Simulation summary

HSE06 hybrid DFT gives the point defect Vac_Cl in CdSbS2Cl (Pnma) (remark: further charges may be stable) a charge-state transition level (-1/+1) referenced to the VBM of 1.86 eV and a charge-state transition level (-1/+1) under the CBM of 0.54 eV.

DD-RSH-CAM predicts that the point defect Sn_In in Ag2InGaO4 (P-3m1) has a charge-state transition level (0/+1) referenced to the VBM of 2.37 eV and a charge-state transition level (0/+1) under the CBM of 0.05 eV.

r²SCAN+rVV10 gives a (101)-oriented BaBAsS4 surface (Pnma) (outermost layer S, subsurface 2 S) a γ_surf of 0.2 J/m^2.

r2SCAN meta-GGA predicts that α-MnSe (Fm-3m) has an atomic volume of 20 A^3/atom. Experimentally, it has a volume of 20.66 Å³/atom (diffraction).

r2SCAN meta-GGA predicts that a (20-1)-oriented Al4SiO8 surface (C2/m) (outermost layer O, subsurface Al) has a γ_surf of 1.2 J/m^2.

r2SCAN meta-GGA gives the (010) surface of Fe2Pt3 (Fdd2) (ending in Pt over Fe) a m_loc of the uppermost Pt sites of 0.37 μB and a m_loc of the uppermost Fe sites of 3.44 μB.

r²SCAN+rVV10 with HSE06 band edges predicts that Cd vacancy in MgCd2Se2S (Cmc21) has a number of unpaired electrons per defect of charge +2 of 0.00, a number of unpaired electrons per defect of charge -1 of 1 and a number of unpaired electrons per defect of charge -2 of 0.00.

r2SCAN meta-GGA gives the (001) surface of TiV3O9 (C2/c) (ending in O over TiO and, on the other side, ending in 2 O over V) a mean specific surface energy of 0.83 J/m^2 and a mean tensile surface stress τ (in-plane average) of 0.5 N/m.